Simulation summary

At the PBEsol+DMFT level, V3Pd2 [I4/mmm] shows a largest long-lived d-shell local moment in the paramagnetic state of 0.239 μB and a largest instantaneous d-electron local moment of 1.927 μB. At the GGA-PBEsol level, the (001) face of Zr8CN2 [C2/m] (d_slab = 14.6 Å) shows a work function of 3.95 eV. According to r²SCAN, a neutral In vacancy defect (Vac_In) in NaIn3 [Pm-3m] (supercell size: 32 atoms, chemical potential limit: In-rich) has a defect formation enthalpy ΔHf of 0.50 eV. At the r2SCAN+rVV10 level, Zr4CoPd [P4/mcc] shows an average volume per atom of 19.0 Å³ per atom. According to AM05, the (001) surface of Sr3Cu2Ge3 [Cmcm] (7.9 Å film) has a theoretical energy gap of 0.00 eV. According to r²SCAN, the (0001) face of hexagonal UPt3 (d_slab = 7.4 Å) (remark: doubtful: the cell isn't fully relaxed) has a mean density of states in a window of roughly ±0.2 eV centred on EF of 0.679 states/eV per atom, a spin polarization P close to the Fermi level of 79.16 % and a maximum spin magnetic moment on a single atom of 2.072 μB. According to HISS+SOC, the (100) face of SrPd2Sb [Pnma] (d_slab = 3.9 Å) (remark: doubtful: it includes the strain energy of another functional's geometry) has a surface energy σ of 0.92 J/m2. At the r²SCAN level, LiO3 [Imm2] shows an average volume per atom of 9.3 Å³ per atom. Experimentally, it has a volume of 9.78 Å³/atom (diffraction). At the PBEsol+DMFT level, a Ru substitutional on Y (Ru_Y) in rock-salt YN (12.5% Ru substitution) shows a largest long-lived d-shell local moment in the paramagnetic state of 0.573 μB and a largest instantaneous d-electron local moment of 1.557 μB. According to MS0, a two-dimensional crystal of RhMnSe4 [P2/m] (2L) has a work function of 5.59 eV. At the r²SCAN level, the (010) surface of Ca2Ni [Pnma] (3.9 Å film) shows a surface energy σ of 0.76 J/m2. At the GGA-PBEsol level, the (11-20) face of Mg2CdZnSe4 [P3m1] (d_slab = 6.3 Å) shows a surface energy σ of 0.41 J/m2. At the MACE-MPA-0 (machine-learned potential) level, the (100) surface of BaDy2NiO5 [Immm] (3.7 Å film) shows a surface energy σ of 1.04 J/m2. At the vdW-DF3-opt1 level, Pd2AuZn [Fm-3m] (remark: doubtful: it includes the strain energy of another functional's geometry) shows an enthalpy of formation of -0.33 eV/atom. According to DFT-LDA, a neutral Si vacancy defect (Vac_Si) (site 3 of 3) in Ge4Si3 [I-4m2] (supercell size: 28 atoms, chemical potential limit: Si-rich) (remark: doubtful: it includes the strain energy of another functional's geometry) has a defect formation enthalpy ΔHf of 2.70 eV. At the HISS level, the (010) surface of ScInN2 [Pmma] (8.1 Å film) shows a theoretical energy gap of 1.19 eV. At the HSEsol level, the (010) face of CdZnO2 [Cmc21] (d_slab = 6.3 Å) (remark: doubtful: this k-mesh is coarse for a metal) shows an ionization energy of 6.23 eV. According to HSE, a neutral Sc vacancy defect (Vac_Sc) in ScAg2Zn [P4mm] (32 atoms/cell) has a mean density of states in a window of roughly ±0.4 eV centred on EF of 0.430 states/eV per atom. According to r²SCAN, a Ca substitutional on Mg (Ca_Mg) in MgIr2In [Fm-3m] (sublattice concentration 1/8) has a mean density of states in a window of roughly ±0.4 eV centred on EF of 0.333 states/eV per atom. At the HSE12 level, the (010) face of PbCd2Se3 [C2/c] (d_slab = 6.2 Å) shows an electron affinity χ of 3.76 eV. At the GGA-PBEsol level, Ti3NiPt3Bi4 [Cm] shows an enthalpy of formation of -0.45 eV/atom. According to r2SCAN-L, a Ru substitutional on Ir (Ru_Ir) (5-fold site) in Ir5Ge7 [I4mm] (sublattice concentration 1/15) has a mean density of states in a window of roughly ±0.4 eV centred on EF of 0.407 states/eV per atom. At the r²SCAN level, a Bi substitutional on Sb (Bi_Sb) (4-fold site) in LaCuPdSb2 [Cmme] (sublattice concentration 1/12) shows a substitutional energy of 0.38 eV. At the DSH level, BaH4O2Br2 [C2/c] shows a theoretical maximum gap around the Fermi energy of 7.331 eV and a theoretical ε(lowest unoccupied) − ε(highest occupied) of 7.331 eV. At the GGA-PBEsol level, RbCuCl3 [I4/mmm] shows a min. optical phonon freq. at Γ (imag. as negative) of 48.07 cm^-1. According to N12, a Cu substitutional on Zn (Cu_Zn) (site 2 of 3) in Ca2Pt3PdZn4 [C222] (sublattice concentration 1/12) has a mean density of states in a window of roughly ±0.4 eV centred on EF of 0.291 states/eV per atom. At the HSE level, the (11-20) face of PtPd3 [P-6m2] (d_slab = 6.8 Å) (remark: doubtful: it includes the strain energy of another functional's geometry) shows a surface energy σ of 1.59 J/m2. According to HSE, MgHfPtZn [F-43m] has a mean density of states in a window of roughly ±0.4 eV centred on EF of 0.343 states/eV per atom. According to MS1, TlHfS2Cl [P21/m] (remark: doubtful: it includes the strain energy of another functional's geometry) has an enthalpy of formation of -1.37 eV/atom. According to r2SCAN+rVV10, a sheet of PbGe2Br6 [C2/m] (1 layer) has a cleavage energy Ecl of 0.19 J/m2. At the r²SCAN level, AgCd2AlS4 [I-42m] shows a shear modulus (VRH average) of 18.76 GPa, a Hill-averaged Young's modulus of 51.32 GPa, an elastic modulus C11 of 81.87 GPa, an elastic modulus C12 of 57.71 GPa, an elastic modulus C13 of 57.58 GPa and an elastic modulus C33 of 75.53 GPa. At the r2SCAN+D3(BJ) level, a two-dimensional crystal of Hf3Ti2S4Se6 [Cm] (thickness 1 layer) shows an ionization energy of 5.83 eV.